At the r2SCAN level, Sn₂Ag₂Sr [#129] shows a volume per atom of 25.5 A^3/atom. In experiments on Sn2Ag2Sr (I4/mmm), the volume is 25.58 Å³/atom (diffraction).
According to r2SCAN+rVV10, GaLuSe₂ [#166] has an electron eff. mass (ab plane) of 0.38 m_e and an electron effective mass along c of 1.5 m_e.
According to r2SCAN+rVV10, TaBaSe₃ [#14] has an avg. Bader charge (Ba) of 1.46 e, an avg. Bader charge (Ta) of 1.68 e and an avg. Bader charge (Se) of -1.04 e.
At the r2SCAN+rVV10 level, LaKSe₄ [#125] shows a centroid of the occupied Se 4p PDOS (E_VBM = 0) of -2.73 eV.
At the r2SCAN+rVV10 level, La3CAs [Cmcm] shows an occupation n_5d per La atom of 2.1, an occupation n_4f per La atom of 0.2, a La 4f-band center vs. E_F (occupied states) of -1.59 eV, an occupation n_2p per C atom of 3.1, a C 2p-band center vs. E_F (occupied states) of -1.65 eV and an occupation n_4s per As atom of 1.5.
At the r2SCAN level, GaMo4Te4S4 [F-43m] shows a net magnetization of 0.08 μB/atom.
According to r2SCAN+U, K3Ti8O17 [Cm] has a volume per atom of 12.9 A^3/atom.
According to r2SCAN+rVV10, RbOH·3H₂O [#14] has a volume per atom of 9.6 A^3/atom.